First-principles data

Measurements on P (black phosphorus (orthorhombic), Cmce) at ambient pressure find a band gap of 0.33 eV (4.4 K, scanning tunneling spectroscopy). Within DD-r2SCANH, P [R-3m] (at 4 GPa) is found to have a theoretical Eg of 1.67 eV.
Within HSE06 hybrid DFT, AgAl2Se3I [Cm] (on the lattice of AgAl2S3I) is found to have a theoretical Eg of 2.58 eV.
Within M08-HX, P2Se [P21/m] is found to have a theoretical Eg of 2.26 eV.
Mo2Cu3Ag3 [Amm2] (on the lattice of Mo2Ru3Ag3) was studied in HSE06 hybrid DFT, where its theoretical Eg equals 0.00 eV.
Within HSE12+SOC, YRu2GeSi [I4mm] is found to have a theoretical Eg of 0.00 eV.
Within HSEsol, AlIn2Se2S2 [C2/m] is found to have a theoretical Eg of 0.00 eV.
Ag2CdSiSe3Te [Cm] was studied in DD-PBE0, where its theoretical Eg equals 1.05 eV.
Within PBE0-1/3, Ag2InBSe4 [I-4] is found to have a theoretical Eg of 2.78 eV.
CsZnAs [P4/nmm] was studied in HSE06 hybrid DFT, where its theoretical Eg equals 0.49 eV.
ordered In0.25Ga0.25Sc0.5N [R3m] (on the lattice of InGaAl2N4) was studied in HSE06 hybrid DFT, where its theoretical Eg equals 2.96 eV.
Within DFT-LDA, ordered Ga0.25Al0.75As0.5P0.25Sb0.25 [Pm] (remark: doubtful: the gap is so narrow that the bands may be crossed or inverted) is found to have a theoretical Eg of 0.14 eV.
InAl4SbAs4 [Imm2] (+1.5% biaxial strain in the (001) plane) was studied in AM05, where its theoretical Eg equals 0.87 eV.
TiRuAl2 [F-43m] (-1.2% biaxial strain in the (001) plane) was studied in PBEsol+DMFT, where its theoretical Eg equals 0.47 eV.
RbO2Cl [Cmcm] (+1% biaxial strain in the (001) plane, other dimensions held) was studied in DFT (PBEsol), where its theoretical Eg equals 2.30 eV.
Within HSEsol, GeSi2 [I41/amd] is found to have a theoretical Eg of 0.99 eV.
Within r2SCAN+D3(BJ), InGa2 [Fd-3m] is found to have a theoretical Eg of 0.00 eV.